DFT results

formula	space group	system	theory	remark	result	experimental value
trigonal Ga2NP	No. 156	S(N) defect (site 1 of 2), 1 in every 8 substituted	DFT-PBEsol	-	ΔE_sub -0.4 eV	-
FeS	Pnma	(001) surface, 5.6 Å film	DFT-PBE	doubtful	workfunction 5.3 eV	-
rhombohedral InAlSb2	No. 160	Cd(Al) defect, 1 in every 7 substituted	DFT (LDA)	-	ΔE_sub 0.6 eV	-
ZrAsBr	P3m1	sheet, 2 layers	DFT-PBEsol	doubtful	electron affinity 5.1 eV	-
monoclinic InSn	No. 12	(010) facet, thickness t = 10.2 Å	DFT-PBEsol	-	γ_surf 0.5 J m-2	-
hexagonal LaH2F	No. 191	-	AM05	-	calculated direct gap E_g,dir 2.417 eV	-
zinc-blende InP	F-43m	(110) surface, 12.5 Å film	optB86b-vdW	-	valence band maximum below the vacuum level 5.3 eV	ionisation energy 5.69 eV ((110) face, photoelectric threshold)
zincblende tantalum carbide	-	(110) facet, thickness t = 10.2 Å	DFT-r2SCAN	-	γ_surf 2.4 J m-2	TaC (phase not stated): mean surface energy 1.29 J/m² (1373 K)
orthorhombic Mg3ZnF8	No. 47	Al(Mg) defect (site 3 of 3), 1 in every 9 substituted	DFT-PBEsol	-	calculated largest energy gap near the Fermi level 4.652 eV; calculated highest occupied to lowest unoccupied eigenvalue gap 0.000 eV	-
monoclinic copper diphosphide	No. 14	(110) facet, thickness t = 3.5 Å	DFT-PBEsol	-	γ_surf 0.9 J m-2	-
monoclinic Sc2Ge4TaNbO16	No. 5	-	DFT-PBEsol	-	mixing energy relative to ScGe2NbO8 and ScGe2TaO8 in the I-4 structure 0.028 meV atom⁻¹	-
monoclinic TiNb2N3	No. 11	Bi(Ti) defect, 1 in every 4 substituted	DFT-r2SCAN	-	average DOS within approximately ±0.4 eV of the Fermi level 0.330 states/eV per atom	-
orthorhombic BaAgO2	No. 63	(001) facet, thickness t = 8.7 Å	rev-vdW-DF2	-	valence band maximum below the vacuum level 4.4 eV	-
monoclinic BeGeP2	No. 8	-	DFT-r2SCAN	-	calculated energy gap 0.3 eV	-
orthorhombic ScZrGa2	No. 47	-	DFT-PBEsol	-	mean atomic volume 18 Å³ per atom	-
RuNiAl2	Fm-3m	-	DFT-PBE	-	average DOS within approximately ±0.4 eV of the Fermi level 0.363 states/eV per atom	-
tetragonal K2Zn6O7	No. 136	(100) facet, thickness t = 10.8 Å	PBEsol+D3	-	valence band maximum below the vacuum level 5.2 eV	-
orthorhombic zirconium titanate	No. 18	(010) facet, thickness t = 5.1 Å	DFT-PBE	-	valence band maximum below the vacuum level 6.7 eV	-
3C-silver	-	(111) facet, thickness t = 4.7 Å	SCC-DFTB (tight binding)	-	average DOS within approximately ±0.2 eV of the Fermi level 0.346 states/eV per atom	-
In3AlGaN5	Cm	-	GFN1-xTB (tight binding)	-	v_t (polycrystal) 2.587 km s⁻¹; Debye characteristic temperature from elastic data 347.4 K	-
triclinic In2Ga3As3Sb2	No. 1	-	DFT-r2SCAN	-	unit-cell edge length a 4.264 Å; unit-cell parameter b 4.264 Å; c-axis lattice parameter 17.69 Å	-
rocksalt strontium telluride	-	(110) facet, thickness t = 7.0 Å	DFT-PBEsol	-	calculated energy gap 1.0 eV	bulk SrTe (Fm-3m): smallest direct gap 3.6 eV (optical spectroscopy)
orthorhombic Nb2AsP	No. 44	V(As)^{0} defect, biaxial ε_∥ = +2% on (001) ≡ {001}_tet, 36 atoms/cell	DFT-PBE	-	average DOS within approximately ±0.4 eV of the Fermi level 0.432 states/eV per atom	-
D019 NbCo3	-	(0001) facet, thickness t = 8.3 Å	WC	-	average DOS within approximately ±0.2 eV of the Fermi level 1.768 states/eV per atom	-